Computed values

crystal & space group & functional & result & experimental value \\
\hline
mercury cadmium sulfide HgCd4S5 & R3m, No. 160 & HSE & ΔEf -0.67 eV atom⁻¹ & - \\
zirconium selenide ZrSe3 & P21/m, No. 11 & rev-vdW-DF2 & V/N 23.9 Å³ per atom & volume 23.74 Å³/atom (diffraction) \\
gallium aluminum nitride GaAl3N4 & Cm, No. 8 & r²SCAN & lattice thermal conductivity along the a axis at 300 K from the Boltzmann transport equation with r2SCAN 126.48 W/(m K); κL along b at 300 K (r2SCAN, phonon BTE) 173.15 W/(m K); c-axis lattice thermal conductivity at 300 K from the Boltzmann transport equation with r2SCAN 140.45 W/(m K); phonon mean free path at 50% cumulative lattice thermal conductivity at 300 K (BTE, r2SCAN) 569.5 nm; mean κ_lat at 300 K with no phonon–isotope scattering (r2SCAN phonon BTE) 150.92 W/(m K); relative weight of four-phonon processes in the scattering of heat-conducting phonons at 300 K (r2SCAN Boltzmann transport) 2.0 % & - \\
indium aluminum oxide InAlO3 & P63/mmc, No. 194 & r²SCAN & r2SCAN Boltzmann-transport lattice thermal conductivity κl along the best-conducting direction at 300 K 30.20 W/(m K); relative increase in r²SCAN κ_lat at T = 300 K on removing phonon-isotope scattering 0.2 % & - \\